Formula  Symmetry  Case  Theory  Remark  Calculated band-gap energy [eV]  expt.
tetragonal Ge1 Si2  I-4m2, tetragonal  -3% biaxial strain in the (001) plane  DFT-LDA  doubtful: the gap is so narrow that the bands may be crossed or inverted  0.12  -
tetragonal Cd1 Na1 P1 Te4  I-4, tetragonal  -  mBJ  -  1.38  -
tetragonal Ag1 Se2 Tl1  I-42d, tetragonal  on the lattice of AgInSe2  PBEsol+D3(BJ)  -  0.00  unstrained Ag1 Se2 Tl1 (phase not stated): band gap 0.72 eV
monoclinic Ag1 Al1 In1 Mg1  Cm, monoclinic  -  HSE  -  0.00  -
monoclinic Br1 I1 Rb1  C2/m, monoclinic  -  HSE  -  2.92  -
trigonal Pt1 S2 Se2 Sn1  P-3m1, trigonal  -2% biaxial strain in the (0001) plane  rVV10  doubtful: the gap is so narrow that the bands may be crossed or inverted  0.03  -
monoclinic I4 O1 Tl1 W1  C2/m, monoclinic  -  HSE  -  0.00  -
stannite Cu2CdGeTe4  -  -0.8% uniaxial strain along [001]  GGA-PBEsol  -  0.00  -
cubic Au3 Te4 V1  P-43m, cubic  -  HSE  -  1.02  -
RbIO3  Pmn21  on the lattice of CsIO3  HSE  -  3.89  unstrained RbIO3 (R3m): optical gap 4.0 eV (at an unstated temperature)
vacancy-ordered double perovskite Rb2TiCl6  Fm-3m  -  DFT-LDA  -  1.94  -
monoclinic K1 Li1 S2 Sn1  C2/m, monoclinic  -  DD-RSH-CAM  -  3.05  -
orthorhombic B1 Cl1 Se1  Amm2, orthorhombic  +2% uniaxial strain along [010]  HSE06+D3  -  2.97  -
cubic Bi3 In4 P1  P-43m, cubic  on the lattice of In4AsBi3  r²SCAN+D3(BJ)+SOC  -  0.00  -
Ti3Cu2Pd  P4/mmm  on the lattice of Ti3Ir2Pd  HSE  -  0.00  -
Rb4I3BrF4  Amm2  +1.5% uniaxial strain along [001]  CAM-B3LYP  -  5.51  -